Calculated properties

## ZrSnS4 (P2/m), sheet, 1 layer
DFT (LDA) results
ionization energy: 6.6 eV

## PdSn (Pnma), (100) surface, 9.3 Å film
DFT-PBE results
surface energy: 1.1 J/m²

## Cd2SnO4 (Pbam), neutral O vacancy (4-fold site), 28-atom cell, from the pure elements
MACE-MPA-0 (machine-learned potential) results
formation energy: 3.9 eV

## AlInGaAs3 (P1)
DFT-PBEsol results
electron effective mass: 0.04 electron masses

## ScNbH2 (Pmmm), neutral Nb vacancy (V_Nb), relative to the pure elements, supercell of 32 atoms
PET-OMAD-S (machine-learned potential) results
formation energy: 2.1 eV

## In2TeSe (R3m), two-dimensional crystal, number of layers: 3
HSE06@PBE results
calculated smallest direct gap: 1.100 eV

## BaTe2 (barium ditelluride) (I4/mcm)
HSE06@PBE results
calculated widest gap near the Fermi level: 0.903 eV
calculated gap between filled and empty levels: 0.903 eV

## γ-indium monoselenide (R3m), two-dimensional crystal, number of layers: 3
r2SCAN+D3(BJ) results
calculated band gap: 1.2 eV
expt.: InSe (rhombohedral gamma, R3m): band gap = 1.34 eV (few layers, 12 nm, photoluminescence)

## Ag2AlGaSe4 (I-4), neutral Se vacancy (V_Se), relative to the pure elements, supercell of 40 atoms
RPBE results
remark: doubtful: it includes the strain energy of another functional's geometry
formation energy: 2.3 eV

## Hf3TiC2N2 (P4mm), neutral C-on-N antisite (next to 5 Hf and 1 Ti), 32-atom cell, from the pure elements
r2SCAN+SOC results
remark: doubtful: it includes the strain energy of another functional's geometry
formation energy: 1.5 eV

## ZnO (zinc oxide) (P4_2/mnm), (100) face, 8.3-Å-thick slab
DFT-PBEsol results
calculated smallest direct gap: 1.107 eV
expt.: bulk ZnO (hexagonal, P63mc): band gap = 3.3 eV

## Zr2SiGe (Pmn2_1), (010) face, 21.0-Å-thick slab
SevenNet-0 (machine-learned potential) results
surface energy: 1.8 J/m²

## Cd3Zn3TeS2Se3 (P31m), (10-10) surface, 6.3 Å film
Stillinger-Weber (force field) results
surface energy: 0.9 J/m²

## TiSn3S5Se3 (P3m1), neutral interstitial O atom (O_i), periodic cell with 36 atoms
PBE+D3(BJ) results
largest shift of a host atom: 1.223 Å

## Lu4Sb3P (Pm-3m), Zr substituting for Lu (next to 6 Sb), 1 in 16
DFT-r2SCAN results
remark: doubtful: the k-points may have missed a band edge, or a crossing of bands
calculated widest gap near the Fermi level: 0.211 eV
calculated gap between filled and empty levels: 0.000 eV

## BaZrAl4Ge4 (P2/m)
DFT-PBE results
volume: 22 Å³ per atom